Computed values

At the rev-vdW-DF2 level, Zr2Si3C3Sn2 (R3m) shows a cell volume per atom of 16 Å^3/atom. According to PBE, Nb2SiC (P4/mmm) has a cell volume per atom of 14 Å^3/atom. Experiment gives unstrained Cu3Sn (Pmmn) a volume of 14.05 Å³/atom (diffraction). According to SevenNet-l3i5 (machine-learned potential), Cu3Ti-type Cu3Sn ((001)-plane biaxial strain: -1.2%) has a cell volume per atom of 14 Å^3/atom. As measured, TlCrS2 (R3m) has a volume of 19.80 Å³/atom (diffraction). According to MACE-MPA-0 (machine-learned potential), TlCrS2 (R3m) has a cell volume per atom of 23 Å^3/atom. According to PET-MAD-S 1.6 (machine-learned potential), TaVS5 (Cmcm) (under 6 GPa) has a cell volume per atom of 22 Å^3/atom. According to MACE-MPA-0 (machine-learned potential), CsCl-type LiAu ((111)-plane biaxial strain: +1%) has a cell volume per atom of 16 Å^3/atom. According to PBE, CrTeMo2O12 (I4mm) has a cell volume per atom of 15 Å^3/atom. At the PBEsol+D3 level, In2GaAlO6 (P-6m2) shows a cell volume per atom of 11 Å^3/atom. According to Stillinger-Weber (force field), Zn2SeTe (R3m) has a cell volume per atom of 26 Å^3/atom. At the PBE level, LuCo4P4 (P4_2/nmc) shows a cell volume per atom of 13 Å^3/atom. According to PBE+D3(BJ), SnZnO2 (P4mm) has a cell volume per atom of 17 Å^3/atom. Measurements on PbS (Fm-3m) find a volume of 25.91 Å³/atom (150 K, diffraction). At the MACE-MPA-0 (machine-learned potential) level, galena (PbS) (Fm-3m) (started as rocksalt) shows a cell volume per atom of 27 Å^3/atom. According to r2SCAN, GeSiCSn (Cm) (-0.75% biaxial strain in the (001) plane) has a cell volume per atom of 18 Å^3/atom. At the PET-OMAD-S (machine-learned potential) level, A15 Mo3Al (Pm-3n) shows a cell volume per atom of 15 Å^3/atom. Experiment gives unstrained AuZn (Pm-3m) a volume of 15.48 Å³/atom (diffraction). According to LDA, CsCl-type AuZn ((001)-plane biaxial strain: -3.6%) has a cell volume per atom of 15 Å^3/atom. As measured, Ba (Im-3m) has a volume of 63.44 Å³/atom (300 K, diffraction). At the PBE level, body-centered cubic Ba shows a cell volume per atom of 63 Å^3/atom.